Relaxed structures from a DFT study of vanadium (V, which isn't a vacancy) on As's site in As2Se3 (P21/c)

They can include metastable forms and reference structures, such as a clean host or a free molecule. Learned potentials proposed many of the starting structures, and made any amorphous part.

A periodic cell (As23Se36V, charge +2), relaxed in r2SCAN+rVV10 with forces of up to 0.13 eV/Å left:
60
Lattice="0 9.9959 0 0.1042 0 12.0943 12.9675 0 0.0064" pbc="T T T"
As 3.759 6.766 0.124
As 12.495 6.82 0.146
As 8.136 6.811 0.163
Se 4.407 8.798 1.202
Se 0.134 8.869 1.216
Se 8.786 8.837 1.251
Se 1.94 2.087 1.424
Se 6.291 2.057 1.491
Se 10.584 2.094 1.45
Se 6.593 5.925 1.847
Se 10.939 5.933 1.813
Se 2.244 5.937 1.858
As 1.688 8.045 2.887
As 5.972 8.014 2.877
As 10.371 8.016 2.879
As 0.565 3.133 3.118
As 9.208 3.049 3.153
As 4.898 3.085 3.226
Se 4.323 0.934 4.163
Se 12.599 1.126 4.231
Se 9.002 0.995 4.499
Se 0.279 6.988 4.578
Se 4.6 6.977 4.602
Se 8.945 7.031 4.603
Se 10.799 4.142 4.725
Se 2.081 3.781 4.864
Se 6.517 3.827 4.893
V 10.968 2.082 5.616
As 2.773 1.708 5.865
As 7.083 1.792 5.976
As 10.425 8.133 6.221
As 1.687 8.175 6.194
As 6.006 8.2 6.195
Se 2.358 6.131 7.246
Se 11.013 6.069 7.29
Se 6.673 6.175 7.274
Se 12.343 2.61 7.403
Se 4.192 2.923 7.458
Se 8.597 2.891 7.536
Se 0.165 9 7.905
Se 8.898 9.046 7.908
Se 4.479 9.067 7.891
As 12.613 6.895 8.946
As 3.899 6.96 8.921
As 8.242 6.959 8.936
As 2.836 1.902 9.216
As 7.032 1.907 9.312
As 11.08 1.803 9.401
Se 2.195 4.02 10.178
Se 10.668 4.044 10.198
Se 6.551 4.092 10.225
Se 2.477 8.002 10.616
Se 6.841 8.006 10.636
Se 11.175 7.96 10.61
Se 4.466 1.196 10.878
Se 12.888 1.177 10.884
Se 8.56 1.161 11.028
As 0.62 3.259 11.861
As 5.013 3.28 11.957
As 9.169 3.308 11.965

A periodic cell (As23Se36V, net moment 2 μB), relaxed in r2SCAN+rVV10 with forces of up to 0.13 eV/Å left:
60
Lattice="0 9.9959 0 0.1042 0 12.0943 12.9675 0 0.0064" pbc="T T T"
As 3.768 6.755 0.149
As 12.442 6.781 0.139
As 8.143 6.787 0.167
Se 0.12 8.841 1.176
Se 4.43 8.81 1.181
Se 8.77 8.849 1.204
Se 10.608 2.054 1.436
Se 6.22 2.029 1.475
Se 1.96 2.071 1.457
Se 2.248 5.949 1.873
Se 6.61 5.947 1.877
Se 10.933 5.958 1.862
As 1.66 8.068 2.874
As 5.99 8.055 2.872
As 10.349 8.074 2.869
As 0.482 3.014 3.172
As 4.869 3.046 3.233
As 9.239 3.097 3.166
Se 4.271 0.923 4.201
Se 12.811 0.867 4.159
Se 8.983 0.977 4.439
Se 0.254 7.029 4.583
Se 4.609 7.02 4.597
Se 8.934 7.109 4.599
Se 10.768 3.939 4.78
Se 2.028 3.79 4.855
Se 6.531 3.786 4.86
V 11.176 1.737 5.663
As 2.729 1.759 5.899
As 7.163 1.772 5.956
As 1.66 8.235 6.192
As 6.009 8.237 6.203
As 10.362 8.236 6.233
Se 2.331 6.177 7.22
Se 6.677 6.182 7.237
Se 11.033 6.152 7.225
Se 12.527 2.789 7.453
Se 4.152 2.977 7.474
Se 8.554 2.933 7.577
Se 0.163 9.055 7.93
Se 4.485 9.078 7.912
Se 8.852 9.072 7.953
As 8.239 6.939 8.919
As 12.569 6.919 8.928
As 3.89 6.954 8.9
As 2.734 1.988 9.205
As 11.307 1.814 9.277
As 7.02 1.965 9.271
Se 10.733 3.985 10.192
Se 2.184 4.103 10.217
Se 6.454 4.098 10.243
Se 2.49 7.978 10.621
Se 6.833 7.962 10.633
Se 11.141 7.968 10.615
Se 4.306 1.207 10.884
Se 13.012 1.186 10.901
Se 8.508 1.177 10.989
As 0.649 3.256 11.922
As 9.25 3.247 11.964
As 4.923 3.254 11.967

A periodic cell (As23Se36V, charge -2, net moment 2 μB), relaxed in r2SCAN+rVV10 with forces of up to 0.15 eV/Å left:
60
Lattice="0 9.9959 0 0.1042 0 12.0943 12.9675 0 0.0064" pbc="T T T"
As 3.817 6.74 0.239
As 12.462 6.745 0.224
As 8.212 6.772 0.189
Se 0.213 8.835 1.164
Se 4.498 8.813 1.21
Se 8.771 8.873 1.178
Se 6.181 2.048 1.447
Se 1.881 2.147 1.449
Se 10.584 2.137 1.425
Se 6.692 5.932 1.932
Se 2.296 5.937 1.975
Se 10.949 6.048 2.002
As 1.675 8.086 2.931
As 6.088 8.058 2.885
As 10.435 8.262 2.851
As 9.136 3.243 3.08
As 0.358 2.995 3.22
As 4.783 3.053 3.184
Se 4.175 0.924 4.136
Se 12.688 0.876 4.092
Se 8.76 1.041 4.141
Se 4.7 7.034 4.628
Se 0.216 7.121 4.645
Se 9.117 7.509 4.701
Se 1.97 3.794 4.864
Se 6.389 3.77 4.863
Se 10.537 3.895 4.863
V 10.861 1.54 5.752
As 7.103 1.7 5.826
As 2.612 1.721 5.853
As 6.126 8.228 6.231
As 1.656 8.272 6.283
As 10.488 8.852 6.302
Se 2.412 6.174 7.213
Se 6.871 6.175 7.214
Se 11.023 6.073 7.341
Se 12.558 2.456 7.362
Se 8.582 2.831 7.423
Se 4.077 2.886 7.455
Se 4.593 9.014 7.962
Se 8.866 9.169 8.003
Se 0.255 8.962 8.097
As 3.962 6.889 8.919
As 8.5 6.899 8.87
As 12.537 6.72 8.953
As 11.283 1.812 9.24
As 2.681 1.922 9.216
As 7.058 1.907 9.206
Se 10.7 4.027 10.09
Se 6.451 4.059 10.142
Se 2.135 4.068 10.166
Se 2.558 7.904 10.65
Se 6.924 7.853 10.612
Se 11.181 7.892 10.685
Se 4.281 1.161 10.881
Se 12.945 1.18 10.924
Se 8.5 1.186 10.972
As 4.928 3.239 11.881
As 0.59 3.272 11.888
As 9.263 3.283 11.902

A periodic cell (As23Se36V, charge -1, net moment 3 μB), relaxed in r2SCAN+rVV10 with forces of up to 0.12 eV/Å left:
60
Lattice="0 9.9959 0 0.1042 0 12.0943 12.9675 0 0.0064" pbc="T T T"
As 3.764 6.749 0.167
As 12.42 6.748 0.151
As 8.134 6.77 0.182
Se 0.082 8.822 1.171
Se 4.421 8.817 1.183
Se 8.763 8.84 1.199
Se 10.636 2.061 1.425
Se 6.222 2.025 1.462
Se 1.969 2.073 1.473
Se 6.612 5.936 1.903
Se 2.238 5.97 1.894
Se 10.908 5.964 1.889
As 1.621 8.101 2.882
As 5.99 8.063 2.864
As 10.362 8.111 2.872
As 9.235 3.129 3.145
As 0.422 2.916 3.228
As 4.848 3.034 3.213
Se 12.772 0.825 4.181
Se 4.237 0.919 4.187
Se 8.893 0.969 4.321
Se 0.239 7.044 4.598
Se 4.605 7.032 4.595
Se 8.933 7.178 4.613
Se 10.684 3.929 4.8
Se 2.005 3.789 4.861
Se 6.494 3.77 4.852
V 11.019 1.685 5.85
As 7.151 1.726 5.893
As 2.674 1.754 5.894
As 6.008 8.243 6.202
As 1.633 8.271 6.2
As 10.374 8.304 6.24
Se 2.321 6.2 7.218
Se 6.676 6.184 7.235
Se 11.022 6.176 7.213
Se 12.696 2.778 7.46
Se 8.628 2.884 7.465
Se 4.122 2.967 7.471
Se 4.492 9.067 7.923
Se 0.159 9.072 7.96
Se 8.842 9.067 7.964
As 3.876 6.948 8.908
As 8.237 6.926 8.924
As 12.553 6.913 8.923
As 11.426 1.894 9.24
As 2.73 2 9.227
As 7.11 1.951 9.233
Se 10.796 4.043 10.191
Se 2.209 4.122 10.239
Se 6.511 4.09 10.189
Se 6.826 7.938 10.641
Se 2.483 7.971 10.636
Se 11.132 7.952 10.627
Se 4.343 1.186 10.865
Se 13.047 1.184 10.928
Se 8.583 1.185 10.959
As 0.679 3.249 11.946
As 4.971 3.238 11.915
As 9.309 3.262 11.941

A periodic cell (As23Se36V, charge +1, net moment 1 μB), relaxed in r2SCAN+rVV10 with forces of up to 0.15 eV/Å left:
60
Lattice="0 9.9959 0 0.1042 0 12.0943 12.9675 0 0.0064" pbc="T T T"
As 3.767 6.77 0.147
As 12.471 6.809 0.149
As 8.146 6.814 0.166
Se 4.431 8.815 1.194
Se 0.125 8.866 1.203
Se 8.782 8.862 1.217
Se 10.587 2.098 1.424
Se 1.933 2.074 1.472
Se 6.26 2.055 1.484
Se 10.921 5.964 1.826
Se 2.252 5.944 1.869
Se 6.613 5.934 1.86
As 5.993 8.036 2.867
As 1.677 8.063 2.876
As 10.373 8.076 2.86
As 9.163 3.038 3.119
As 0.506 3.078 3.19
As 4.864 3.069 3.222
Se 4.29 0.92 4.161
Se 12.527 1.087 4.174
Se 8.958 0.966 4.428
Se 0.274 7.007 4.572
Se 4.617 6.992 4.592
Se 8.931 7.133 4.595
Se 10.659 4.166 4.694
Se 2.067 3.788 4.881
Se 6.506 3.787 4.88
V 10.871 2.109 5.685
As 2.746 1.721 5.87
As 7.102 1.747 5.95
As 1.671 8.197 6.195
As 6.016 8.213 6.193
As 10.421 8.2 6.223
Se 2.353 6.149 7.237
Se 11.003 6.116 7.263
Se 6.688 6.178 7.257
Se 12.478 2.515 7.404
Se 4.16 2.919 7.478
Se 8.628 2.865 7.487
Se 0.163 9.002 7.928
Se 4.488 9.063 7.897
Se 8.886 9.051 7.93
As 12.593 6.884 8.94
As 3.897 6.954 8.916
As 8.245 6.954 8.937
As 2.811 1.92 9.242
As 7.044 1.906 9.297
As 11.213 1.839 9.368
Se 2.199 4.05 10.196
Se 6.523 4.086 10.198
Se 10.731 4.058 10.193
Se 2.49 7.992 10.622
Se 6.835 7.993 10.637
Se 11.17 7.966 10.61
Se 4.456 1.186 10.88
Se 12.952 1.169 10.923
Se 8.551 1.187 11.01
As 0.651 3.253 11.899
As 4.992 3.276 11.944
As 9.209 3.317 11.936

A periodic cell (As23Se36V, charge +2), relaxed in r2SCAN+rVV10 with forces of up to 0.14 eV/Å left:
60
Lattice="0 9.9959 0 0.1042 0 12.0943 12.9675 0 0.0064" pbc="T T T"
As 3.77 6.786 0.135
As 8.125 6.772 0.133
As 12.505 6.832 0.149
Se 4.435 8.82 1.199
Se 8.786 8.815 1.176
Se 0.111 8.899 1.181
Se 6.289 2.005 1.466
Se 10.605 2.028 1.525
Se 1.875 2.07 1.484
Se 6.598 5.925 1.838
Se 10.967 5.944 1.843
Se 2.226 5.968 1.844
As 5.998 8.022 2.864
As 10.367 8.043 2.853
As 1.681 8.083 2.861
As 4.891 3.053 3.203
As 9.083 3.102 3.179
As 0.478 3.06 3.263
Se 8.51 0.915 4.079
Se 4.326 0.928 4.227
Se 12.848 0.914 4.217
Se 0.286 7.023 4.567
Se 4.601 6.994 4.578
Se 8.975 6.987 4.572
Se 2.124 3.801 4.871
Se 6.474 3.833 4.866
Se 10.605 3.786 4.929
As 11.093 1.586 5.755
As 7.074 1.723 5.852
As 2.781 1.756 5.927
As 10.409 8.148 6.182
As 1.697 8.218 6.183
As 6.013 8.203 6.174
Se 2.352 6.171 7.24
Se 11.054 6.13 7.283
Se 6.689 6.174 7.255
Se 8.571 2.927 7.504
Se 12.413 2.616 7.602
Se 4.177 2.946 7.572
Se 0.189 9.085 7.897
Se 4.514 9.067 7.89
Se 8.847 9.066 7.854
As 3.903 6.969 8.914
As 8.238 6.986 8.919
As 12.624 6.98 8.932
As 7.141 1.9 9.185
As 2.762 1.93 9.273
V 11.048 2.273 9.448
Se 6.637 3.989 10.229
Se 2.09 4.034 10.275
Se 10.793 4.313 10.409
Se 9.136 1.123 10.553
Se 2.498 8.02 10.614
Se 6.835 8.004 10.632
Se 11.184 7.99 10.625
Se 12.647 1.308 10.801
Se 4.33 1.171 10.938
As 5.031 3.236 11.93
As 9.301 3.097 12.004
As 0.597 3.271 12.016

A periodic cell (As23Se36V, atomic moments summing to 1.8 μB), relaxed in r2SCAN+rVV10 with forces of up to 0.18 eV/Å left:
60
Lattice="0 9.9959 0 0.1042 0 12.0943 12.9675 0 0.0064" pbc="T T T"
As 3.778 6.749 0.148
As 8.131 6.764 0.131
As 12.455 6.787 0.152
Se 0.144 8.848 1.173
Se 4.445 8.8 1.182
Se 8.763 8.825 1.161
Se 1.941 2.046 1.52
Se 6.23 1.958 1.476
Se 10.628 2.011 1.527
Se 2.255 5.934 1.87
Se 6.615 5.933 1.852
Se 10.919 5.988 1.874
As 5.997 8.029 2.867
As 1.676 8.06 2.867
As 10.346 8.105 2.858
As 9.101 3.025 3.149
As 0.542 3.05 3.238
As 4.79 3.004 3.178
Se 8.475 0.893 4.117
Se 4.229 0.895 4.219
Se 12.902 0.92 4.2
Se 0.275 7.028 4.582
Se 4.593 7.002 4.575
Se 8.95 7.03 4.56
Se 6.352 3.814 4.84
Se 2.16 3.827 4.868
Se 10.62 3.774 4.86
As 6.997 1.738 5.839
As 11.263 1.688 5.858
As 2.727 1.775 5.945
As 1.676 8.232 6.202
As 6.002 8.199 6.187
As 10.373 8.181 6.183
Se 2.333 6.171 7.238
Se 6.674 6.155 7.235
Se 11.003 6.133 7.254
Se 8.451 2.956 7.433
Se 12.631 2.766 7.505
Se 4.164 2.955 7.558
Se 8.795 9.059 7.84
Se 0.16 9.059 7.922
Se 4.511 9.062 7.909
As 3.897 6.947 8.908
As 12.57 6.942 8.929
As 8.237 6.963 8.901
As 7.178 1.878 9.17
As 2.713 1.983 9.271
V 11.255 2.326 9.485
Se 6.643 3.938 10.265
Se 2.184 4.106 10.281
Se 9.221 1.164 10.472
Se 10.63 4.408 10.496
Se 2.5 7.978 10.623
Se 6.822 7.971 10.618
Se 11.184 8.016 10.629
Se 4.284 1.155 10.917
Se 12.874 1.279 10.933
As 5.002 3.189 11.934
As 9.288 3.081 11.984
As 0.65 3.268 11.999

A periodic cell (As23Se36V, charge -2, atomic moments summing to 1.8 μB), relaxed in r2SCAN+rVV10 with forces of up to 0.13 eV/Å left:
60
Lattice="0 9.9959 0 0.1042 0 12.0943 12.9675 0 0.0064" pbc="T T T"
As 3.734 6.759 0.117
As 8.134 6.786 0.091
As 12.361 6.814 0.121
Se 4.415 8.793 1.178
Se 0.092 8.883 1.185
Se 8.685 8.858 1.15
Se 6.247 1.928 1.505
Se 1.98 1.995 1.579
Se 10.752 1.736 1.673
Se 2.224 5.897 1.827
Se 6.6 5.886 1.789
Se 10.805 5.986 1.815
As 1.587 8.006 2.844
As 5.997 7.98 2.827
As 10.265 8.1 2.842
As 9.213 2.859 3.145
As 4.786 2.956 3.184
As 0.557 2.986 3.27
Se 8.482 0.803 4.233
Se 4.205 0.88 4.279
Se 12.995 0.895 4.369
Se 0.183 6.98 4.541
Se 4.584 6.967 4.548
Se 8.889 7.017 4.53
Se 6.381 3.781 4.814
Se 10.659 3.702 4.876
Se 2.168 3.874 4.866
As 6.978 1.733 5.886
As 2.703 1.844 5.99
As 11.378 1.702 6.051
As 10.359 8.252 6.128
As 5.983 8.182 6.158
As 1.518 8.279 6.178
Se 6.664 6.149 7.223
Se 2.186 6.193 7.248
Se 10.832 6.161 7.197
Se 8.431 2.958 7.448
Se 4.17 3.026 7.573
Se 12.632 2.986 7.603
Se 12.941 9.179 7.719
Se 8.773 9.095 7.799
Se 4.458 9.043 7.85
As 12.368 6.766 8.949
As 3.79 6.939 8.856
As 8.244 6.992 8.869
As 7.196 1.895 9.214
As 2.704 2.038 9.283
V 11.257 2.475 9.673
Se 6.683 3.944 10.339
Se 11.198 4.817 10.27
Se 9.258 1.147 10.442
Se 2.241 4.137 10.353
Se 2.443 7.985 10.603
Se 6.803 7.982 10.577
Se 11.136 8.108 10.616
Se 4.306 1.155 10.897
Se 13.017 1.232 10.9
As 9.85 2.959 11.903
As 0.664 3.191 12.024
As 5.026 3.169 11.96

A periodic cell (As23Se36V, charge -1, atomic moments summing to 2.5 μB), relaxed in r2SCAN+rVV10:
60
Lattice="0 9.9959 0 0.1042 0 12.0943 12.9675 0 0.0064" pbc="T T T"
As 12.373 6.789 0.148
As 3.707 6.73 0.164
As 8.091 6.757 0.172
Se 0.067 8.87 1.146
Se 4.378 8.792 1.186
Se 8.72 8.836 1.177
Se 1.923 2.021 1.398
Se 6.322 1.942 1.452
Se 10.693 2.031 1.5
Se 2.157 5.93 1.862
Se 6.562 5.9 1.875
Se 10.878 5.945 1.889
As 1.59 8.073 2.846
As 5.944 8.017 2.857
As 10.299 8.081 2.853
As 4.93 2.945 3.223
As 0.607 3.008 3.162
As 9.223 3.016 3.184
Se 0.037 0.899 4.162
Se 8.622 0.885 4.183
Se 4.351 0.853 4.264
Se 0.201 7.034 4.572
Se 4.568 6.989 4.596
Se 8.911 7.043 4.583
Se 2.27 3.819 4.762
Se 6.485 3.782 4.892
Se 10.747 3.773 4.882
As 7.19 1.732 5.927
As 2.737 1.784 5.905
As 11.507 1.752 5.955
As 1.604 8.242 6.185
As 5.976 8.202 6.198
As 10.328 8.236 6.186
Se 2.236 6.178 7.232
Se 10.946 6.177 7.243
Se 6.676 6.17 7.261
Se 4.154 2.948 7.532
Se 12.827 2.928 7.508
Se 8.635 2.993 7.575
Se 4.456 9.014 7.914
Se 0.131 9.079 7.942
Se 8.791 9.091 7.895
As 3.818 6.903 8.91
As 8.238 6.97 8.936
As 12.476 6.96 8.948
V 11.025 2.078 9.142
As 2.705 1.97 9.25
As 7.193 1.964 9.258
Se 2.157 4.08 10.246
Se 6.592 4.045 10.292
Se 10.801 4.29 10.357
Se 2.447 7.962 10.63
Se 6.79 7.952 10.644
Se 11.087 8.033 10.642
Se 9.038 1.272 10.729
Se 12.747 1.217 10.806
Se 4.335 1.167 10.882
As 0.519 3.175 11.869
As 5.014 3.175 11.967
As 9.406 3.323 12.001

A periodic cell (As23Se36V, charge +1, atomic moments summing to 1 μB), relaxed in r2SCAN+rVV10 with forces of up to 0.13 eV/Å left:
60
Lattice="0 9.9959 0 0.1042 0 12.0943 12.9675 0 0.0064" pbc="T T T"
As 3.773 6.776 0.14
As 8.136 6.774 0.141
As 12.481 6.801 0.156
Se 4.439 8.816 1.196
Se 8.79 8.829 1.169
Se 0.132 8.867 1.17
Se 6.271 1.988 1.473
Se 10.617 2.009 1.524
Se 1.872 2.053 1.469
Se 6.609 5.922 1.845
Se 10.957 5.943 1.865
Se 2.241 5.961 1.857
As 6.003 8.02 2.863
As 1.674 8.079 2.868
As 10.367 8.056 2.85
As 4.849 3.03 3.194
As 0.513 3.061 3.231
As 9.1 3.064 3.171
Se 8.492 0.903 4.091
Se 4.294 0.907 4.22
Se 12.878 0.917 4.192
Se 0.274 7.02 4.572
Se 4.605 6.993 4.578
Se 8.979 7 4.57
Se 2.146 3.799 4.866
Se 6.423 3.824 4.855
Se 10.61 3.779 4.918
As 11.182 1.62 5.793
As 7.045 1.728 5.847
As 2.763 1.75 5.929
As 1.682 8.217 6.191
As 6.013 8.198 6.183
As 10.403 8.156 6.19
Se 2.345 6.167 7.239
Se 11.032 6.124 7.279
Se 6.686 6.165 7.252
Se 8.524 2.945 7.47
Se 12.536 2.637 7.577
Se 4.173 2.937 7.564
Se 8.832 9.069 7.847
Se 0.18 9.065 7.915
Se 4.512 9.066 7.897
As 3.898 6.963 8.912
As 8.244 6.982 8.914
As 12.603 6.957 8.938
As 7.165 1.905 9.181
As 2.735 1.97 9.277
V 11.089 2.315 9.428
Se 6.628 3.982 10.242
Se 2.141 4.084 10.279
Se 10.675 4.363 10.447
Se 9.172 1.123 10.53
Se 2.494 8.007 10.618
Se 6.838 7.992 10.632
Se 11.184 7.993 10.63
Se 4.298 1.175 10.936
Se 12.686 1.355 10.864
As 5.024 3.224 11.937
As 9.292 3.079 12.001
As 0.605 3.317 11.99

A periodic cell (As23Se36V, charge +2), relaxed in r2SCAN+rVV10 with forces of up to 0.24 eV/Å left:
60
Lattice="0 9.9959 0 0.1042 0 12.0943 12.9675 0 0.0064" pbc="T T T"
As 3.785 6.781 0.146
As 8.135 6.746 0.158
As 12.518 6.808 0.165
Se 4.463 8.816 1.206
Se 8.805 8.796 1.177
Se 0.128 8.89 1.167
Se 6.268 2.01 1.449
Se 1.836 2.086 1.446
Se 10.579 2.019 1.52
Se 6.602 5.893 1.853
Se 10.983 5.912 1.856
Se 2.254 5.963 1.862
As 6.021 8.001 2.869
As 10.384 8.018 2.852
As 1.696 8.087 2.853
As 4.913 3.047 3.226
As 9.065 3.086 3.189
As 0.465 3.053 3.252
Se 8.498 0.89 4.081
Se 12.866 0.887 4.178
Se 4.389 0.917 4.268
Se 0.311 7.022 4.564
Se 4.621 6.97 4.58
Se 8.992 6.962 4.568
Se 2.121 3.8 4.853
Se 6.513 3.808 4.892
Se 10.605 3.761 4.915
As 11.149 1.574 5.743
As 7.064 1.663 5.85
As 2.761 1.75 5.909
As 10.425 8.121 6.18
As 1.718 8.219 6.181
As 6.042 8.163 6.183
Se 2.356 6.168 7.238
Se 6.707 6.136 7.27
Se 11.084 6.105 7.276
Se 12.391 2.646 7.59
Se 4.124 2.938 7.569
Se 8.624 2.872 7.584
Se 4.548 9.035 7.9
Se 8.867 9.022 7.858
Se 0.195 9.069 7.896
As 3.91 6.946 8.923
As 8.266 6.944 8.927
As 12.644 6.964 8.936
As 7.103 1.878 9.206
As 2.7 1.926 9.273
V 10.937 2.302 9.403
Se 2.023 4.045 10.228
Se 6.604 3.982 10.232
Se 10.727 4.321 10.414
Se 9.077 1.114 10.595
Se 11.19 7.95 10.632
Se 2.512 8.008 10.62
Se 6.863 7.97 10.637
Se 12.545 1.302 10.774
Se 4.278 1.171 10.94
As 4.986 3.238 11.924
As 9.242 3.088 12.033
As 0.533 3.251 11.96

A periodic cell (As23Se36V, charge +2), relaxed in r2SCAN+rVV10 with forces of up to 0.13 eV/Å left:
60
Lattice="0 9.9959 0 0.1042 0 12.0943 12.9675 0 0.0064" pbc="T T T"
As 3.725 6.815 0.104
As 8.082 6.791 0.107
As 12.453 6.884 0.113
Se 4.388 8.832 1.195
Se 8.722 8.833 1.163
Se 0.055 8.934 1.177
Se 6.317 1.978 1.458
Se 10.678 2.031 1.527
Se 1.921 2.097 1.496
Se 6.55 5.925 1.803
Se 2.16 5.997 1.804
Se 10.924 5.97 1.805
As 1.629 8.104 2.847
As 10.31 8.056 2.831
As 5.951 8.013 2.85
As 4.93 3.043 3.189
As 9.127 3.096 3.162
As 0.538 3.109 3.273
Se 8.59 0.916 4.1
Se 4.351 0.928 4.228
Se 12.896 0.968 4.24
Se 0.233 7.048 4.551
Se 4.552 6.984 4.559
Se 8.936 6.984 4.554
Se 6.526 3.826 4.838
Se 2.197 3.83 4.87
Se 10.621 3.828 4.915
As 11.137 1.647 5.775
As 7.107 1.724 5.841
As 2.831 1.784 5.936
As 5.965 8.196 6.15
As 10.357 8.167 6.158
As 1.644 8.262 6.155
Se 2.271 6.218 7.231
Se 6.626 6.173 7.248
Se 11.025 6.163 7.27
Se 8.584 2.938 7.483
Se 12.455 2.745 7.602
Se 4.24 2.977 7.57
Se 8.785 9.073 7.824
Se 4.477 9.099 7.859
Se 0.133 9.154 7.862
As 3.84 7.011 8.889
As 8.184 6.992 8.897
As 12.582 7.053 8.911
As 7.209 1.884 9.185
As 2.792 1.991 9.263
V 11.139 2.336 9.459
Se 6.695 3.966 10.237
Se 2.178 4.101 10.293
Se 10.804 4.353 10.435
Se 9.248 1.115 10.506
Se 6.789 8.022 10.608
Se 11.129 8.049 10.601
Se 2.455 8.072 10.598
Se 12.755 1.392 10.79
Se 4.332 1.183 10.929
As 5.077 3.23 11.93
As 9.355 3.064 12.002
As 0.677 3.35 12.038

A periodic cell (As23Se36V, charge +1, atomic moments summing to 1 μB), relaxed in r2SCAN+rVV10 with forces of up to 0.13 eV/Å left:
60
Lattice="0 9.9959 0 0.1042 0 12.0943 12.9675 0 0.0064" pbc="T T T"
As 3.773 6.76 0.146
As 8.124 6.773 0.141
As 12.475 6.809 0.159
Se 4.436 8.807 1.188
Se 8.762 8.842 1.156
Se 0.137 8.874 1.17
Se 6.255 1.946 1.48
Se 1.893 2.045 1.489
Se 10.648 1.974 1.539
Se 6.609 5.915 1.85
Se 2.234 5.956 1.864
Se 10.947 5.963 1.868
As 10.344 8.078 2.838
As 5.994 8.016 2.862
As 1.675 8.08 2.867
As 4.809 3.006 3.175
As 9.109 3.035 3.154
As 0.529 3.075 3.238
Se 8.5 0.891 4.106
Se 4.247 0.892 4.22
Se 12.898 0.942 4.227
Se 0.263 7.042 4.573
Se 4.587 6.989 4.571
Se 8.966 7.013 4.561
Se 6.387 3.804 4.829
Se 2.167 3.82 4.865
Se 10.601 3.78 4.901
As 7.015 1.721 5.833
As 11.199 1.65 5.83
As 2.758 1.774 5.945
As 1.674 8.235 6.192
As 5.996 8.191 6.178
As 10.379 8.174 6.184
Se 2.323 6.181 7.239
Se 6.67 6.152 7.239
Se 11.022 6.145 7.27
Se 8.477 2.939 7.435
Se 12.549 2.738 7.576
Se 4.191 2.948 7.573
Se 8.792 9.06 7.84
Se 0.17 9.088 7.917
Se 4.505 9.055 7.901
As 3.888 6.95 8.913
As 8.22 6.968 8.908
As 12.592 6.976 8.932
As 7.192 1.871 9.171
As 2.726 1.994 9.272
V 11.177 2.351 9.469
Se 6.659 3.932 10.256
Se 2.18 4.109 10.301
Se 9.261 1.096 10.459
Se 10.674 4.377 10.488
Se 2.493 7.993 10.625
Se 6.816 7.979 10.629
Se 11.177 8.002 10.635
Se 4.274 1.162 10.924
Se 12.78 1.352 10.858
As 5.036 3.19 11.939
As 9.323 3.012 11.994
As 0.645 3.325 12.01

A periodic cell (As23Se36V, atomic moments summing to 1.8 μB), relaxed in r2SCAN+rVV10 with forces of up to 0.12 eV/Å left:
60
Lattice="0 9.9959 0 0.1042 0 12.0943 12.9675 0 0.0064" pbc="T T T"
As 3.752 6.757 0.155
As 8.113 6.757 0.152
As 12.426 6.763 0.157
Se 0.086 8.837 1.168
Se 4.417 8.81 1.188
Se 8.767 8.821 1.169
Se 1.924 2.021 1.441
Se 6.279 1.984 1.455
Se 10.656 2.021 1.511
Se 6.585 5.927 1.866
Se 10.92 5.927 1.892
Se 2.216 5.953 1.872
As 5.988 8.041 2.862
As 1.636 8.081 2.864
As 10.325 8.054 2.862
As 0.569 3.039 3.186
As 4.864 3.011 3.194
As 9.181 3.017 3.177
Se 8.533 0.886 4.137
Se 4.298 0.904 4.236
Se 12.984 0.915 4.199
Se 0.243 7.039 4.584
Se 4.593 7.028 4.592
Se 8.929 7.016 4.584
Se 2.199 3.831 4.81
Se 10.686 3.736 4.914
Se 6.441 3.815 4.854
As 7.094 1.748 5.881
As 11.387 1.662 5.902
As 2.757 1.801 5.923
As 5.999 8.23 6.2
As 10.354 8.207 6.184
As 1.631 8.25 6.204
Se 2.295 6.192 7.234
Se 6.696 6.188 7.244
Se 10.971 6.156 7.248
Se 12.653 2.917 7.522
Se 8.571 2.968 7.487
Se 4.168 2.983 7.554
Se 0.124 9.079 7.943
Se 4.491 9.063 7.92
Se 8.827 9.094 7.888
As 3.866 6.949 8.909
As 12.516 6.947 8.938
As 8.251 6.98 8.924
As 7.216 1.942 9.22
As 2.728 1.989 9.249
V 11.223 2.026 9.315
Se 6.617 4.016 10.264
Se 2.115 4.08 10.277
Se 10.908 4.218 10.351
Se 2.475 7.982 10.629
Se 6.821 7.974 10.638
Se 11.116 7.974 10.649
Se 9.107 1.237 10.659
Se 12.849 1.185 10.814
Se 4.307 1.186 10.9
As 0.565 3.218 11.945
As 5.012 3.216 11.945
As 9.421 3.283 11.977
